DFT results

## double perovskite LiSr2ReO6 (space group Fm-3m, #225), +1% uniaxial deformation along [111]
r2SCAN meta-GGA results
remark: doubtful
hole mass (harmonic mean over directions): 1.649 m_e

## rhombohedral WMo (space group R-3m, #166)
SevenNet-0 (machine-learned potential) results
volume: 16.3 Å³ per atom

## InTe (space group Pm-3m)
r2SCAN meta-GGA results
volume: 28.7 Å³ per atom
experimental value: InTe (Fm-3m): volume 29.22 Å³/atom (diffraction)

## Sb2Se2Te (space group R3m)
PET-OMat-S+D3(BJ) (machine-learned potential) results
volume: 28.1 Å³ per atom
experimental value: volume 28.79 Å³/atom (diffraction)

## cubic Rb2PdI6 (space group Fm-3m, #225), +1.5% uniaxial deformation along [111]
PET-OMat-S (machine-learned potential) results
volume: 42.0 Å³ per atom
experimental value: unstrained Rb2PdI6 (Fm-3m): volume 38.87 Å³/atom (diffraction)

## Sc5InN6 (space group Cmmm)
GGA-PBEsol results
longest distance from Sc to its first shell of neighbours: 2.269 Å

## cubic SnSi3C4 (space group P-43m, #215), [111] axis strained by +1.6%, remaining dimensions unchanged
GGA-PBE results
hole mass (harmonic mean over directions): 0.616 m_e
energy relative to the unstrained cell: 3.973 meV/atom
uniaxial stress, positive in tension: 6.693 GPa

## orthorhombic ScVNb2O8 (space group C222, #21)
MS2 results
calculated band gap: 0.00 eV

## rock-salt BaS (space group Fm-3m, #225)
DFT-LDA results
bulk modulus: 52 GPa
experimental value: bulk modulus 55.1 GPa (high-pressure X-ray diffraction)

## Sc3InN4 (space group Cmmm), +2.4% biaxial strain in the (001) plane, other dimensions held
DFT-LDA results
calculated band gap: 0.58 eV

## orthorhombic Na3Mn2O4 (space group Fddd, #70)
r2SCAN meta-GGA results
net moment: 1.00 μB per atom

## Co2PdPtCu4 (space group P4mm), at 10 GPa
CHGNet 0.3.0 (machine-learned potential) results
volume: 12.0 Å³ per atom

## orthorhombic ZrTi3N4 (space group Cmmm, #65), -1.6% (001) biaxial strain
GGA-PBE results
density of states within about 0.2 eV of the Fermi level: 0.408 states/eV per atom
energy relative to the unstrained cell: 9.318 meV/atom
mean in-plane stress, positive in tension: -9.146 GPa

## HfVW2Si4 (space group Pmm2)
GGA-PBEsol results
calculated band gap: 0.00 eV

## cubic SrHfO3 (space group Pm-3m)
SevenNet-0 (machine-learned potential) results
energy relative to the I4/mcm structure: 26.10 meV/atom

## Sn2S2SeTe, 2D form
r2SCAN meta-GGA results
remark: doubtful: the cells may differ in a second way, such as a distortion that only some of them made, so their differences needn't come from the stated change
calculated band gap: 0.00 eV